Computed values

Mg3W2N6 (I4/mmm) was studied in PET-MAD-S 1.6 (machine-learned potential) (remark: without LO-TO splitting), where its top zone-centre optical mode equals 1069 cm^-1. Within PBEsol, orthorhombic HfNa₂Cs₂S₄ (No. 21) is found to have an electron effective mass of 0.47 m_e. monoclinic PtWS₃Se (No. 6) was studied in LDA (remark: doubtful: it includes the strain energy of another functional's geometry), where its E_form equals -0.4 eV atom⁻¹. Within r²SCAN, Mg3ZnPb2S4Se2 (P1) is found to have a hole effective mass (harmonic mean over directions) of 1.410 m_e. Pb2Hf2ZrO8 (C2/m) (at 5 GPa) was studied in PBEsol, where its photon energy at which the absorption coefficient reaches 10 μm⁻¹ equals 3.782 eV, its R(589 nm) equals 17.24 %, its n at 589 nm equals 2.420, its extinction coefficient k at 589 nm equals 0.000, its n at 193 nm equals 2.307 and its extinction coefficient k at 193 nm equals 1.622. Within r2SCAN+D3(BJ), orthorhombic ordered ZrW₀.₅Mo₀.₅S₄ (No. 25) is found to have a density of states within about 0.4 eV of the Fermi energy of 0.507 states/eV per atom. orthorhombic PdPt (No. 59) was studied in r²SCAN, where its computed energy gap equals 0.0 eV. tetragonal zircon VBiO₄ was studied in r²SCAN, where its volume equals 14 Å3/atom. As measured, VBiO4 (I41/amd) has a volume of 14.63 Å³/atom (diffraction). trigonal ordered Ga₀.₅Al₀.₅Se₀.₈₇₅S₀.₁₂₅ (No. 156) (+4.5% biaxial strain in the (0001) plane) was studied in HISS, where its computed lowest direct band-gap energy E_dir equals 1.272 eV. LiGaSe2 (I-42d) was studied in MACE-MPA-0 (machine-learned potential), where its E_form equals -0.9 eV atom⁻¹. hexagonal Bi₂FeY₆ (No. 189) was studied in r²SCAN, where its E_form equals -0.5 eV atom⁻¹. Within PET-OMat-S (machine-learned potential), TiSi2C3 (Cmc21) is found to have a volume of 11 Å3/atom. trigonal HfWS₂Te₂ (No. 164) (at 4.5 GPa) was studied in r2SCAN+D3(BJ), where its ΔV/V_0 equals -7.391 %. Within LDA, hexagonal AlPt₂ (No. 194) is found to have a density of states within about 0.2 eV of the Fermi energy of 0.336 states/eV per atom. Within evGW@r2SCAN, triclinic C₈H₆F₃NO (No. 2) (at 3 GPa) is found to have a computed energy gap of 6.2 eV. orthorhombic PtAgMo (No. 65) was studied in PBEsol, where its computed energy gap equals 0.0 eV.